r2SCAN's harmonic phonons, and in part a learned potential's expansion of a structure that it relaxed and DFT didn't gives AlGeO3 (P-31m) a zero-point correction to Eg calculated with r2SCAN phonons of -564 meV, a vibrational correction to the static bandgap at room temperature from r2SCAN lattice dynamics of -669 meV and a slope of Eg(T) near 300 K with phonons from r2SCAN of -0.726 meV/K.
r²SCAN predicts that Ba4AuSi3 (Pmm2) has a ΔEf of -0.5 eV per atom.
r2SCAN+D4 predicts that YSbSe3 (Pnma) has a bulk modulus of 38 GPa.
the study of a defect (r2SCAN, along one configuration coordinate) predicts that the N_O defect in Mg6NiO8 (Fm-3m) has a defect luminescence FWHM at room temperature of 0.56 eV and a defect electron-phonon coupling strength (Huang-Rhys S) of 12.0.
r2SCAN+U predicts that Cr4Sn3(BP3O12)(PO4)5 (Cm) (remark: the magnetic order is undecided) has a net magnetization of 0.3 μ_B/atom.
r²SCAN predicts that Ag3PSe4 (Pmn21) has a density of 5.71 g/cm3, a decomposition energy ΔEd (compound minus competing phases) of 2 meV/atom and a cohesive energy of 2.92 eV per atom.
r²SCAN predicts that the Ti6Rh7Ga16(331) surface (Fm-3m) has a specific surface energy of 1.5 J/m2.
r²SCAN gives Gd8Ga7BO24 (P-1) a shear modulus of 76 GPa and a Young's modulus of elasticity of 194 GPa.
the study of a defect (r2SCAN+rVV10, against HSE06's band edges) gives interstitial Na in AgMg2AlTe4 (I-42m) a formation energy of the defect with the Fermi level at mid-gap, under growth conditions that favour it of 1.27 eV and a midgap interstitial formation energy E_form relative to the elemental phase of -0.41 eV.
the study of a defect (r2SCAN, against HSE06's band edges) predicts that the Co_i defect in zircon-type scandium phosphate (I41/amd) has a formation energy of the defect with the Fermi level at mid-gap, under growth conditions that favour it of 2.97 eV and a midgap interstitial formation energy E_form relative to the elemental phase of 2.97 eV.
r²SCAN gives ScZrFe4 (F-43m) a shear modulus of 81 GPa and a Young's modulus of elasticity of 202 GPa.
r²SCAN gives Ti2ZnGe3 (Amm2) a calculated energy band gap of 0.0 eV.
r2SCAN+rVV10 predicts that Co3Pt7 (C2/m) has a Wulff shape elongation of 1.01, a degree of flatness of the equilibrium particle shape of 1, an area-weighted mean surface energy from the Wulff construction of 2.202 J/m2, an E_form (5 nm NP) of 0.138 eV per atom and an ECS sphericity of 0.92.
r²SCAN gives La2Ag2Zn15 (R-3m) a bulk modulus of 88 GPa.
HSE06 gives Li2HgSiSe4 (Pmn21) a calculated energy band gap of 2.4 eV.
RPA, on RPBE's structures predicts that the TiMoAl6(112) surface (P4/mmm) has a RPA adsorption energy of CO of -1.52 eV.
r²SCAN predicts that La2NiPt (Amm2) has a ΔEf of -0.8 eV per atom.
r2SCAN+rVV10, without spin-orbit coupling, averaged at 300 K, over all directions predicts that GdBiSe3 (Pnma) has an average hole effective mass of 0.59 mₑ.
r2SCAN+rVV10 gives Ba3Sn2As4 (P21/c) a V/N of 33 A^3/atom. In experiments on it, the volume is 32.65 Å³/atom (diffraction).
HSE06 gives GaAl3As4 (P-43m) a calculated direct band gap of 2.07 eV, a density of 4.08 g/cm3 and a decomposition energy ΔEd (compound minus competing phases) of 3 meV/atom. In experiments on Ga0.25Al0.75As (alloy, F-43m), the smallest direct gap is 2.42 eV (300 K, Schottky barrier photoresponse).
HSE06 predicts that ZnAlAsS (Pca21) has a calculated energy band gap of 2.9 eV.
r²SCAN predicts that the (0001) surface of Ca2Co2Br (P63/mmc) has a specific surface energy of 0.4 J/m2.
r²SCAN predicts that the sulvanite-type copper tantalum telluride(100) surface has a specific surface energy of 0.4 J/m2.
an estimate of Ce³⁺'s light (r2SCAN+U ΔSCF and a learned potential's force constants) predicts that NaBa4Al2B8O18Cl3 (P42nm) has a Ce(III) luminescence Stokes shift (est.) of 0.21 eV and a predicted full width at half maximum of each of the two Ce³⁺ emission sub-bands at room temperature of 180 meV.